TaTcIrAl (No. 129) by DFT-PBEsol => volume per atom 14.7 Å^3/atom
Ca2CoCuO4 (Immm), Immm order with 100% unlike pairs by CHGNet 0.3.0 (machine-learned potential) => volume per atom 12.5 Å^3/atom
CaCo<sub>3</sub>SiGe<sub>3</sub>O<sub>12</sub> (No. 148) by DFT-HSE06 => volume per atom 9.3 Å^3/atom
Mg<sub>4</sub>MnSTe<sub>4</sub> (No. 82) by PET-OMat-S (machine-learned potential) => volume per atom 31.3 Å^3/atom
InGa4N3Bi2 (R3m) by DFT-PBEsol => volume per atom 18.2 Å^3/atom
Nb<sub>5</sub>Te<sub>4</sub> (No. 87) by DFT-PBEsol => volume per atom 21.1 Å^3/atom; vs experiment: volume 21.63 Å³/atom (diffraction)
NbAu<sub>2</sub> (No. 191), -3% biaxial strain parallel to (11-20) by DFT-PBEsol => volume per atom 16.2 Å^3/atom; vs experiment: unstrained NbAu2 (P6/mmm): volume 16.89 Å³/atom (diffraction)
C<sub>7</sub>H<sub>6</sub>N<sub>4</sub>S (No. 2) by rVV10 => volume per atom 10.6 Å^3/atom; vs experiment: volume 11.13 Å³/atom (100 K, diffraction)
MoNiAg<sub>2</sub>Al<sub>6</sub> (No. 38), under 9 GPa by DFT-HSE06 => volume per atom 14.1 Å^3/atom
In<sub>4</sub>GaSb<sub>2</sub>As<sub>3</sub> (No. 8) by DFT-PBEsol => volume per atom 29.3 Å^3/atom
La<sub>2</sub>Cu<sub>2</sub>O<sub>5</sub> (No. 55), +0.8% biaxial strain parallel to (100) by DFT-PBEsol => volume per atom 12.1 Å^3/atom; vs experiment: unstrained La2Cu2O5 (Pbam): volume 12.53 Å³/atom (diffraction)
Nb<sub>5</sub>Ir (No. 65), under 8 GPa by DFT-r2SCAN => volume per atom 16.6 Å^3/atom
BiO<sub>2</sub> (bismuth tetroxide) (No. 225) by DFT-PBEsol => volume per atom 13.5 Å^3/atom; vs experiment: BiO2 (P21/m): volume 23.80 Å³/atom (298 K, diffraction)
C<sub>12</sub>H<sub>14</sub>N<sub>4</sub>O<sub>6</sub>Zn (No. 2) by r²SCAN+D3(BJ) => volume per atom 9.3 Å^3/atom; vs experiment: volume 10.34 Å³/atom (273 K, diffraction)
Al<sub>3</sub>Ni<sub>4</sub> (No. 139) by DFT-PBEsol => volume per atom 11.9 Å^3/atom
CsNaMgPb (Ama2), +0.75% uniaxial strain along [001] by DFT-r2SCAN => volume per atom 41.9 Å^3/atom
Ca3PbSe4 (P4/mmm) by DFT-r2SCAN => volume per atom 27.2 Å^3/atom
Mg<sub>4</sub>CuPdGe<sub>2</sub> (No. 187), ε_[1-100] = +1%, uniaxial by DFT-PBEsol => volume per atom 17.6 Å^3/atom
Ni2AuZn (P4/mmm), at 5 GPa by DFT-PBEsol => volume per atom 12.3 Å^3/atom
Ga3Al3P4N2 (P3m1), -1.2% biaxial strain in the (11-20) plane by DFT-HSE06 => volume per atom 16.6 Å^3/atom
Hf<sub>6</sub>Zn<sub>4</sub>InPb (No. 139), +2% biaxial strain parallel to (001) by DFT-PBEsol => volume per atom 19.0 Å^3/atom
TaMoIr2Co4 (Cmmm), -1.5% uniaxial strain along [001] by DFT-PBEsol => volume per atom 12.4 Å^3/atom
BeMg<sub>3</sub>S<sub>4</sub> (No. 121) by DFT-r2SCAN => volume per atom 20.3 Å^3/atom
Ti<sub>2</sub>Mn<sub>2</sub>Ni<sub>2</sub>GaAl (No. 115) by DFT-r2SCAN => volume per atom 12.4 Å^3/atom